formula & symmetry & case & expt. & functional & remark & result \\
\hline
SrLaZn2Si2 & #164 & - & - & WC & - & formation energy -0.56 eV per atom \\
Y6ZnGeN8 & #111 & point defect Zn_Y⁰ (site 3 of 3), 32-atom cell, chemical potentials of the pure elements & - & GGA-PBEsol & - & formation energy 4.70 eV \\
scheelite-type CaMoO4 & #88 & - & band gap 3.87 eV (powder, optical band gap) & DD-r²SCANH & - & theoretical band gap 5.89 eV \\
Cu7Sn & #225 & - & - & DFT-LDA & doubtful & density of states within about 0.4 eV of the Fermi level 0.299 states/eV per atom \\
Ag2MnGeTe4 & #121 & point defect Mn_i⁰, 32-atom supercell & - & r²SCAN & - & density of states within about 0.4 eV of the Fermi level 0.181 states/eV per atom; spin polarisation near the Fermi level -11.30 %; net spin moment of the cell 23.61 μB; largest spin moment on one atom 4.458 μB \\
Ba2Ag4Sn3Bi & #115 & point defect Ag_Sn⁰ (5-fold site), 30-atom cell, chemical potentials of the pure elements & - & SG4 & doubtful: it includes the strain energy of another functional's geometry & formation energy 1.25 eV \\
CoPbO6At & P312 & neutral O vacancy, 27-atom cell, from the pure elements & - & r²SCAN+rVV10 & doubtful: the cell isn't fully relaxed & formation energy 1.21 eV \\
hexagonal GeSb4Te7 & - & point defect Na_Sb (site 2 of 2), substitution level 1/16 & GeSb4Te7 (amorphous): optical gap 0.5 eV (film, optical transmission) & HSE & - & theoretical widest gap near the Fermi level 0.428 eV; theoretical gap between filled and empty levels 0.000 eV \\
CdZnTe2 & #156 & - & - & HSE & - & theoretical band gap 1.62 eV \\
Mg8Pt2Bi3 (1 1 0) & #65 & 15.3 Å thick layer & - & HSE & - & density of states within about 0.2 eV of the Fermi level 0.302 states/eV per atom \\
CsCaI3 & #63 & point defect Se_I (5-fold site), substitution level 1/18 & - & HSE & - & substitution energy 1.94 eV \\
Ca2Hf3O8 & #12 & - & - & GGA-PBEsol & doubtful: two programs disagree under PBEsol & hole mass (harmonic mean over directions) 1.940 m_e \\
Fe3Ge & Pm-3m & Nb substituting for Fe, 1 in 24 & - & r²SCAN+rVV10 & - & density of states within about 0.4 eV of the Fermi level 0.445 states/eV per atom; spin polarisation near the Fermi level -10.21 %; net spin moment of the cell 59.85 μB; largest spin moment on one atom 2.830 μB \\
BaGa2Si2 & #63 & point defect V_Si⁰, 30-atom cell, chemical potentials of the pure elements & - & SevenNet-l3i5 (machine-learned potential) & - & formation energy 0.70 eV \\
Ba6Ni5O15 & #155 & point defect V_Ni⁰ (site 1 of 3), 26-atom supercell & - & r²SCAN & - & net spin moment of the cell 1.998 μB; largest spin moment on one atom 0.261 μB \\
CaZnSn & #62 & - & - & HSE & doubtful: it includes the strain energy of another functional's geometry & formation energy -0.53 eV per atom \\
Co5Si (1 1 0) & #123 & 9.1 Å thick layer & - & r²SCAN & - & work function 4.64 eV \\
TiTaWAl & P4mm & - & - & r²SCAN+SOC & - & theoretical band gap 0.00 eV \\
Ga7AlN5P3 & #6 & point defect V_N⁰ (site 2 of 5), 32-atom cell, chemical potentials of the pure elements & - & PET-OMat-S (machine-learned potential) & - & formation energy 1.50 eV \\
Nb3IrPt2 & #123 & - & - & PET-OMAD-S (machine-learned potential) & - & formation energy -0.61 eV per atom \\
PdAu (1 0 0) & #51 & 11.7 Å thick layer & - & optB88-vdW & - & density of states within about 0.2 eV of the Fermi level 0.854 states/eV per atom \\
As3Se4 & #12 & - & - & r²SCAN+D3(BJ) & - & density of states within about 0.4 eV of the Fermi level 0.177 states/eV per atom \\
TaSiTe & P4/nmm & - & - & r²SCAN+D3(BJ) & - & lattice constant a 3.510 Å; lattice constant c 10.11 Å; density 8.973 g/cm³; mean distance to the nearest neighbour 2.660 Å; mean spacing of the layers 10.11 Å \\
CaHfCu4Al2 & #187 & - & - & r²SCAN+SOC & - & density of states within about 0.4 eV of the Fermi level 0.410 states/eV per atom \\